Calculations on Ir2Co intermetallic [I4/mmm] with DFT-HSE06 yield a computed bandgap of 0.00 eV.
With DFT-r2SCAN, we obtain for the (010) surface of VMoAs4 [Cm] (8.2 Å film) a computed bandgap of 0.00 eV.
With DFT-HSE06, we obtain for the gallium aluminum arsenide Ga2AlAs3 [I-4m2] a computed bandgap of 1.78 eV.
Calculations on a (110)-oriented slab of Zr2FeIn intermetallic (slab thickness of about 9 Å, surface indexed in the ordered cell) with DFT-HSE06 yield a computed bandgap of 0.00 eV.
Calculations on a (100) film of Ta4WC5 (about 14 Å thick ({211} on the underlying cubic axes), with Nb for the outermost Ta) with HISS yield a computed bandgap of 0.00 eV.
With DFT-HSE06, we obtain for a (110)-oriented slab of Mg2Sc3Ni2 intermetallic (~11 Å thick, indexed on the ordered crystal's axes, outermost Mg replaced by In) a computed bandgap of 0.00 eV.
With HSE12s, we obtain for the (10-10) surface of MgYAl [P-62m] (6.3 Å film) a computed bandgap of 0.00 eV.
Calculations on a (11-20) slab of cesium magnesium thallium chloride CsMgTlCl6 [P312] (9.9 Å thin film) with HISS+SOC yield a computed bandgap of 3.76 eV.
Calculations on Ru2CoAg intermetallic [P3m1] with AM05 yield a computed bandgap of 0.00 eV.
Calculations on a (001) slab of SrCa3Rh intermetallic [P-1] (14.1 Å thin film) with r²SCAN+SOC yield a computed bandgap of 0.00 eV.
With HSE12s, we obtain for a (010) slab of cesium zinc arsenide CsZnAs [C2/m] (4.2 Å thin film) a computed bandgap of 0.75 eV.
Calculations on a (10-10) slab of rubidium nickel tribromide (RbNiBr3) [P6_3/mmc] (18.8 Å thin film) with PBEsol+DMFT (remark: not the ground state) yield a computed bandgap of 4.29 eV.
Calculations on LaRhSn [P-62m] with DFT-r2SCAN yield a computed bandgap of 0.00 eV. In experiments on it, the band gap is 0 eV (a metal, no gap).
With SCAN+rVV10, we obtain for the (10-11) surface of MgMn2F6 [R-3] (9.2 Å film) a computed bandgap of 3.11 eV.
Calculations on MoPd3 intermetallic [I4/mmm] with r²SCAN+rVV10 yield a computed bandgap of 0.00 eV.
With DFT-HSE06, we obtain for a (11-20) slab of scandium silver germanide ScAgGe [P-6m2] (10.8 Å thin film) a computed bandgap of 0.00 eV.